Calculated properties

GGA-PBEsol run on TbAl2Ge2 (P-3m1, #164) finished: unit-cell parameter a = 4.213 Å, c = 6.640 Å, ρ_calc = 5.828 g/cm³, mean NN distance = 2.613 Å, minimum distance between any two atoms = 2.525 Å [experimental value: a = 4.238, c = 6.661 Å (diffraction)]
BEEF-vdW run on Ni2Zn2Ge (P-3m1, #164) finished: mean density of states in a window of roughly ±0.2 eV centred on E_F = 0.438 states/eV per atom
HSE run on Ca7Mg2SN5 (P1, #1), intermediate pair finished: computed largest E_g near the Fermi energy = 1.295 eV, computed highest occupied to lowest unoccupied eigenvalue gap = 0.861 eV
MS0 run on MgCdZn3Te5 (Imm2), (100) surface, 4.4 Å film finished: ionisation energy = 5.50 eV
PET-OMat-S (machine-learned potential) run on CaPdBi (F-43m, #216) (remark: without LO-TO splitting) finished: top zone-centre optical mode = 171 cm-1
optPBE-vdW run on Hf2Ni2Zn3 (C2/m), (100) surface, 8.2 Å film finished: mean density of states in a window of roughly ±0.2 eV centred on E_F = 0.800 states/eV per atom
GGA-PBEsol run on Zr2TiNb2N5 (I4mm, #107), oxygen on the nitrogen site (next to 2 Nb and 4 Zr), 1 in every 25 substituted (remark: doubtful) finished: substitutional energy = -1.56 eV
LDA run on Mg4Zr5(100) slab (I4/mmm, #139), 9.4 Å thick film finished: mean density of states in a window of roughly ±0.2 eV centred on E_F = 1.236 states/eV per atom
BEEF-vdW run on Y4HfN5 (I4/m, #87), phosphorus on the nitrogen site (next to 2 Hf and 4 Y), 1 in every 15 substituted finished: mean density of states in a window of roughly ±0.4 eV centred on E_F = 0.150 states/eV per atom
HSE run on La3NiAl5 (P31m, #157), neutral aluminum vacancy (6-fold site), 27-atom simulation cell, with respect to the elemental phases (remark: doubtful: it includes the strain energy of another functional's geometry) finished: E_f = 1.96 eV
r2SCAN+rVV10 run on Hf3Ta2NbC6 (P-1, #2), neutral carbon self-interstitial, 24-atom simulation cell finished: mean density of states in a window of roughly ±0.4 eV centred on E_F = 0.230 states/eV per atom
r2SCAN+D3(BJ) run on Ti3VC2P2 (P3m1, #156), neutral antisite vanadium on the titanium sublattice (site 3 of 3), 32-atom simulation cell, with respect to the elemental phases finished: E_f = 0.70 eV
HSE run on BaZrPd2Sb2(11-20) slab (P-3m1, #164), 9.1 Å thick film finished: ionisation energy = 3.67 eV
MS-B86bl run on Hf2Ge(101) slab (I4/mcm, #140), 4.1 Å thick film finished: mean density of states in a window of roughly ±0.2 eV centred on E_F = 1.028 states/eV per atom
LDA run on NiAgCu2Al6(11-20) slab (P3m1, #156), 6.2 Å thick film (remark: doubtful: it includes the strain energy of another functional's geometry) finished: γ_surf = 1.47 J m⁻²
DD-RSH-CAM run on gadolinium vanadate (GdVO4) (I4_1/amd, #141), silicon on the oxygen site, dopant: Si, 4.17% (remark: doubtful) finished: computed largest E_g near the Fermi energy = 2.068 eV
PET-OMat-S (machine-learned potential) run on Co2AlSiGe (Cm, #8) finished: energy of mixing ΔE_mix (reference states: Co2AlSi2 and Co2AlGe2, both in space group P-3m1) = 12.89 meV/atom
SevenNet-0 (machine-learned potential) run on MgYSc4Se8 (R3m), Cl substituting for Se (next to 1 Mg and 3 Sc), 1 in 16 finished: substitutional energy = -0.04 eV
r2SCAN+D3(BJ) run on Hf4MoPd(110) slab (P4/mmm, #123), 7.0 Å thick film finished: work function φ = 4.24 eV
r2SCAN+SOC run on Ti4TaV3Si8 (Pmm2, #25), neutral antisite vanadium on the titanium sublattice (site 4 of 4), 32-atom simulation cell finished: mean density of states in a window of roughly ±0.4 eV centred on E_F = 0.582 states/eV per atom
WC run on MgLaInSiO6 (I-4) finished: atomic volume = 10.6 Å³ per atom
GGA-PBEsol run on Na2Li2IrO4 (C2/m, #12) finished: magnetic moment per atom = 0.11 Bohr magnetons per atom
r²SCAN run on MoO2Cl2, H substituting for O (site 2 of 2) in a sheet, 1 in 8 finished: cell spin magnetic moment = 1 Bohr magnetons
r²SCAN run on Rb2NaRhCl6(11-20) slab (P-3m1, #164), 10.4 Å thick film finished: computed lowest direct bandgap = 1.638 eV